* ordered Hf₀.₈Ti₀.₂N(001) slab (space group I4/m), 8.9-Å-thick slab: PBEsol electron work function 2.28 eV
* ordered Ag₃In₀.₅Al₀.₅ (space group R-3), neutral In vacancy defect, 32-atom host supercell, chemical potentials taken from the elemental phases: TM (remark: doubtful: it includes the strain energy of another functional's geometry) formation enthalpy 1.88 eV
* PtMo₂Ti₃ (space group P4/mmm), neutral Pt-on-Mo antisite defect, 24-site supercell: HSE06 density of states N(E) averaged over approximately E_F ± 0.4 eV 0.612 states/eV per atom
* Pt₇Cr (space group Fm-3m), Mn at the Cr position, 1 in every 4 substituted: HSE06 density of states N(E) averaged over approximately E_F ± 0.4 eV 0.644 states/eV per atom, spin polarization P close to the Fermi level -18.78 %, M_tot per cell 26.47 μ_B, maximum site-projected spin moment 4.454 μ_B
* Ni₂CoSr(11-20) slab (space group R-3m), 4.0-Å-thick slab: LDA calculated E_gap 0.00 eV
* BaCa2As2O8 (space group R-3), neutral Ca vacancy, 26-atom cell: r2SCAN M_tot per cell 1.999 μ_B, maximum site-projected spin moment 0.304 μ_B
* Al₃Pd₄La₂Si (space group P-4m2): r2SCAN a 4.384 angstrom, unit-cell edge length c 10.08 angstrom
* CoFeMn₂, (11-20) slab, ca. 7 Å thick, outermost manganese exchanged for chromium: r2SCAN (remark: doubtful) density of states N(E) averaged over approximately E_F ± 0.2 eV 0.898 states/eV per atom, spin polarization P close to the Fermi level -14.55 %, maximum site-projected spin moment 3.678 μ_B
* Mo₃V₃Sb₂(10-10) slab (space group R32), 6.1-Å-thick slab: LDA density of states N(E) averaged over approximately E_F ± 0.2 eV 0.908 states/eV per atom
* AsSb₂P₃ (space group Cm): r2SCAN+D4 (remark: doubtful: it includes the strain energy of another functional's geometry) formation energy 0.10 eV per atom
* GaIn₅P₆ (space group C2): PBEsol bulk modulus B_0 69 GPa
* Ag₄La (space group Cmcm): SOGGA density of states N(E) averaged over approximately E_F ± 0.4 eV 0.574 states/eV per atom
* Al₂InSc₃N₆ (space group C2/m), neutral In-on-Sc antisite defect (site 2 of 2), 36-site supercell: r2SCAN mean outward displacement of first-shell atoms from the defect site 0.041 angstrom, maximum host-atom displacement Δr_max 0.061 angstrom
* IrTaTi₂(110) slab (space group P4/mmm), 6.5-Å-thick slab: PBEsol surface energy per unit area 2.49 J/m2
* Ir₇Ti (space group Fm-3m), Au at the Ir position (next to 10 Ir and 2 Ti), 1 in every 28 substituted: r2SCAN a 7.710 angstrom, average distance from the impurity site to the 12 nearest atoms 2.767 angstrom, volume change per atom 0.634 %
* SnPS₃ (space group R-3), two-dimensional crystal, N = 3 layers: HSEsol IP 6.13 eV
* NiCoFe₂(11-20) slab (space group R3m), 4.9-Å-thick slab: r2SCAN (remark: doubtful: the cells may differ in a second way, such as a distortion that only some of them made, so their differences needn't come from the stated change) average nearest-neighbor distance ⟨d_NN⟩ 2.378 angstrom, z_max − z_min of the slab's atomic positions 3.867 angstrom, closest atom–atom distance 2.310 angstrom
* LiRaAgAs2 (space group I-4m2), neutral Ag-on-Li antisite, 25-atom cell, from the pure elements: HSE06 (remark: doubtful: it includes the strain energy of another functional's geometry) formation enthalpy 1.14 eV
* tin disulfide (SnS₂) (space group C2/m): HSE06+D3(BJ) calculated maximum bandgap in the neighbourhood of the Fermi energy 3.059 eV, calculated E_gap (HOMO-LUMO) 3.059 eV; vs measured: SnS2 (2H polytype, hexagonal layered, P-3m1): band gap 2.48 eV (single crystal, 0 K, FTIR optical absorption)
* Ti₂ScLiO₆ (space group Pmc2₁): HSE06 calculated E_gap 4.84 eV
* cadmium sulfide (CdS) (space group Pmmn), (010) surface, 19.1-Å-thick slab: r2SCAN calculated minimum direct band gap 1.835 eV; vs measured: bulk CdS (P63mc): band gap 2.4 eV (295 K)
* Hf2Co3Ge (space group P63/mmc): r2SCAN a 4.993 angstrom, unit-cell edge length c 7.635 angstrom, crystal density 12.22 g/cm³, average nearest-neighbor distance ⟨d_NN⟩ 2.531 angstrom, closest atom–atom distance 2.415 angstrom
* Cu₄Ag₂Ni(100) slab (space group I4mm), 5.5-Å-thick slab: LDA density of states N(E) averaged over approximately E_F ± 0.2 eV 0.541 states/eV per atom
* Ag₃Au(001) slab (space group Cmcm), 9.4-Å-thick slab: r2SCAN average nearest-neighbor distance ⟨d_NN⟩ 2.885 angstrom, z_max − z_min of the slab's atomic positions 7.140 angstrom, closest atom–atom distance 2.879 angstrom